LuIn3 (Pm-3m): calculated and measured properties

### Debye temperature
| source | value | notes |
|---|---|---|
| expt. | 151 K | AuCu3 type, single crystal, Bloch-Grüneisen fit to resistivity |
| DFT (r2SCAN) | 200.6 K | calculated |
| r²SCAN+SOC | 201.1 K | calculated |
| CHGNet 0.3.0 (machine-learned potential) | 92.45 K | calculated |
| DFT-PBE | 187.8 K | calculated |
| rev-vdW-DF2 | 190.3 K | calculated |
| DFT (LDA) | 218.8 K | calculated |
| r²SCAN+D3(BJ) | 207.3 K | calculated |
| PW91 | 180.8 K | calculated |
| DFT-PBEsol | 204.9 K | calculated |
| PET-OMAD-S (machine-learned potential) | 170.7 K | calculated |
| MACE-MPA-0 (machine-learned potential) | 206.3 K | calculated |
| SevenNet-l3i5 (machine-learned potential) | 133.3 K | calculated |

### Volume
| source | value | notes |
|---|---|---|
| expt. | 23.59 Å³/atom | diffraction |
| DFT-PBE | 24.53 Å³/atom | calculated |
| PET-OMat-S (machine-learned potential) | 24.75 Å³/atom | calculated |
| rev-vdW-DF2 | 23.89 Å³/atom | calculated |
| WC | 23.26 Å³/atom | calculated |
| DFT-PBEsol | 23.15 Å³/atom | calculated |
| vdW-DF-cx | 23.51 Å³/atom | calculated |
| MS2 | 23.19 Å³/atom | calculated |
| DFT (LDA) | 22.09 Å³/atom | calculated |
| SevenNet-l3i5 (machine-learned potential) | 24.48 Å³/atom | calculated |
| PW91 | 24.54 Å³/atom | calculated |
| r²SCAN+SOC | 23.66 Å³/atom | calculated |
| LDA+U | 22.29 Å³/atom | calculated |
| DFT (r2SCAN) | 23.73 Å³/atom | calculated |
| PBE+D3 | 23.88 Å³/atom | calculated |

### Band gap
| source | value | notes |
|---|---|---|
| expt. | 0 eV | AuCu3 type, a metal, no gap |
| PBE+SOC | 0.00 eV | calculated |
| DFT-PBE | 0.00 eV | calculated |
| TASK | 0.00 eV | calculated |
| revPBE+D3(BJ) | 0.00 eV | calculated |
| DFT (r2SCAN) | 0.00 eV | calculated |
| r²SCAN+SOC | 0.00 eV | calculated |
| PW91 | 0.00 eV | calculated |
| DFT-PBEsol | 0.00 eV | calculated |
| PBE+D3(BJ) | 0.00 eV | calculated |
| hybrid DFT (HSE06) | 0.00 eV | calculated |
| vdW-DF-cx | 0.00 eV | calculated |
| PBEsol+SOC | 0.00 eV | calculated |
| DFT (LDA) | 0.00 eV | calculated |
| r²SCAN+rVV10 | 0.00 eV | calculated |

### Lattice constant a
| source | value | notes |
|---|---|---|
| expt. | 4.553 Å | diffraction |
| DFT-PBEsol | 4.524 Å | calculated |
| DFT (r2SCAN) | 4.565 Å | calculated |
| DFT-PBE | 4.612 Å | calculated |
| DFT (LDA) | 4.468 Å | calculated |

### Resistivity at 300 K
| source | value | notes |
|---|---|---|
| expt. | 13.6 μΩ cm | AuCu3 type, single crystal, 300 K, four-probe dc |
| DFT-PBEsol | 11.53 μΩ cm | calculated |
| DFT (r2SCAN) | 12.09 μΩ cm | calculated |

### Superconducting temperature
| source | value | notes |
|---|---|---|
| expt. | 0.2 K | AuCu3 type |
| expt. | 0.24 K | - |
| isotropic Eliashberg theory in PBEsol | 0.4 K | calculated |
| anisotropic Eliashberg theory in PBEsol | 0.4 K | calculated |